{"formula": "breyite (calcium metasilicate)", "xc": "SevenNet-l3i5+D3(BJ) (machine-learned potential)", "formation enthalpy [eV atom⁻¹]": -3.09, "measured": "formation enthalpy = -1634 kJ/mol (wollastonite, 298 K, derived from calorimetric measurements)"}
{"formula": "tetragonal BTO", "sg": "No. 99", "case": "Sr-on-Ba substitution (Sr_Ba), 12.5% Sr doping", "xc": "ωB97X", "calculated max. energy gap near E_F [eV]": 8.350, "calculated gap between the highest occupied and lowest unoccupied levels [eV]": 8.350, "measured": "undoped BaTiO3 (P4mm): band gap = 3.2 eV"}
{"formula": "tetragonal CsO4Br", "sg": "No. 141", "case": "(001) slab, 18.5 Å thick", "xc": "PBEsol", "IP [eV]": 7.31}
{"formula": "cubic CoNiZn2", "sg": "No. 225", "xc": "BEEF-vdW", "DOS near E_F (about ±0.2 eV) [states/eV per atom]": 0.552, "mean Fermi speed [10⁵ m/s]": 3.579}
{"formula": "orthorhombic K2PdO2", "sg": "No. 36", "case": "neutral vacant O site (Va_O) (7-fold site), 30-atom host supercell, chemical potentials taken from the elemental phases", "xc": "MACE-MPA-0 (machine-learned potential)", "defect formation energy [eV]": 3.42}
{"formula": "HoNi2B2C", "sg": "I4/mmm", "case": "(100) surface, 5.2 Å film", "xc": "PBEsol", "specific surface energy [J/m²]": 2.42}
{"formula": "tetragonal Ti2CoPd", "sg": "No. 123", "case": "(110) slab, 7.9 Å thick", "xc": "r2SCAN+rVV10", "remark": "doubtful", "specific surface energy [J/m²]": 2.20}
{"formula": "MgLa2", "sg": "P4/mmm", "case": "(110) surface, 7.9 Å film", "xc": "PBEsol", "specific surface energy [J/m²]": 0.82}